DFT results

Formula  Case  observed  Functional  Calculated direct band gap [eV]
(110)-oriented half-Heusler LiZnN surface  film thickness 8.7 Å  bulk LiZnN (F-43m): band gap 1.91 eV (at an unstated temperature)  HSE06@PBE  1.469